Computed values

Calculations on Ga5AlP3As3 in Pmm2 with GFN1-xTB (tight binding) yield a B0 of 59 GPa. Calculations on SnSiO₄ in P2₁ with MACE-MPA-0 (machine-learned potential) yield a B0 of 32 GPa. Calculations on zinc-blende indium arsenide in F4̄3m with PBE yield a B0 of 48 GPa. When InAs (F-43m) is measured, the bulk modulus is 58 GPa (cubic). Calculations on NbSiC₂ in P3m1 with PBE yield a B0 of 194 GPa. With PET-OMat-S (machine-learned potential), we obtain for HfWN₂ in P3m1 a B0 of 207 GPa. With SevenNet-l3i5 (machine-learned potential), we obtain for In₂Ga₃N₅ in C2 a B0 of 152 GPa. Calculations on Ba2PbO4 in I4/mmm (on the lattice of Ba2SnO4) with CHGNet 0.3.0 (machine-learned potential) yield a B0 of 130 GPa. Calculations on CdCo₄O₅ in Cm with PET-OMat-S (machine-learned potential) yield a B0 of 117 GPa. With r2SCAN, we obtain for face-centered cubic palladium a B0 of 185 GPa. Experiment gives Pd (Fm-3m) a bulk modulus of 187 GPa (fcc, 298 K, annealed). Calculations on TaNb in Cmmm with PBE yield a B0 of 183 GPa. Calculations on AgScSe₂ in P4/mmm with PET-OMat-S (machine-learned potential) yield a B0 of 75 GPa. Calculations on LiAuTa₂O₆ in R3 with SevenNet-0+D3(BJ) (machine-learned potential) yield a B0 of 116 GPa. With PET-OMat-S+D3(BJ) (machine-learned potential), we obtain for CdMnTe₂ in Cm a B0 of 42 GPa. In experiments on Cd0.5Mn0.5Te (alloy, zincblende, F-43m), the bulk modulus is 40 GPa (ultrasonic). With SevenNet-l3i5 (machine-learned potential), we obtain for LiAlMn₄Se₈ in F4̄3m (remark: not the ground state) a B0 of 57 GPa. Calculations on HfSn₂GeO₈ in Pm (with the lattice vectors of HfTi₂GeO₈) with PBEsol yield a B0 of 19 GPa. Calculations on Ge3Si in P-4m2 with PET-OMAD-S (machine-learned potential) yield a B0 of 70 GPa. With MACE-MPA-0 (machine-learned potential), we obtain for hexagonal zinc sulfide a B0 of 68 GPa. When it is measured, the bulk modulus is 76 GPa (single crystal). With MACE-MPA-0 (machine-learned potential), we obtain for L12 InPt₃ in Pm3̄m a B0 of 189 GPa. Calculations on SnGeSi₂O₈ in P2/m with PBE yield a B0 of 230 GPa. Calculations on fcc copper with PBE yield a B0 of 139 GPa. Experiment gives Cu (Fm-3m) a bulk modulus of 137 GPa (fcc). With PET-OMat-S (machine-learned potential), we obtain for CsRbGeI₆ in F4̄3m a B0 of 11 GPa. Calculations on h-scandium nitride in P6₃/mmc with LDA yield a B0 of 183 GPa. Experimentally, ScN (Fm-3m) has a bulk modulus of 221 GPa (powder, synchrotron XRD in a diamond anvil cell to 53.9 GPa). With PET-MAD-S 1.6 (machine-learned potential), we obtain for TiWCN in Pmm2 a B0 of 281 GPa. With LDA, we obtain for epsilon-gallium telluride a B0 of 28 GPa. Experiment gives GaTe (C2/m) a bulk modulus of 36.1 GPa (high-pressure diffraction). Calculations on Sb in Pm-3m with PBEsol yield a B0 of 63 GPa. As measured, Sb (trigonal, R-3m) has a bulk modulus of 40.4 GPa (single crystal, 295 K, Reuss value from single-crystal elastic constants). With PBEsol, we obtain for titanium orthosilicate (TiSiO₄) in I4̄ a B0 of 100 GPa. With PBE, we obtain for diamond-cubic germanium a B0 of 61 GPa. Measurements on Ge (Fd-3m) find a bulk modulus of 75 GPa (diamond, 300 K). With MACE-MPA-0 (machine-learned potential), we obtain for AlW₂ in Fmmm a B0 of 235 GPa. With LDA, we obtain for δ-tungsten mononitride a B0 of 425 GPa. As measured, WN (P-6m2) has a bulk modulus of 383 GPa. Calculations on TiAg in Pm3̄m (with the lattice vectors of LuAg) with WC yield a B0 of 26 GPa. Calculations on rutile tin dioxide (initial structure: Imma) with MACE-MPA-0 (machine-learned potential) yield a B0 of 174 GPa. As measured, it has a bulk modulus of 205 GPa. With PET-OMat-S (machine-learned potential), we obtain for RuNi3N in C2/m a B0 of 209 GPa.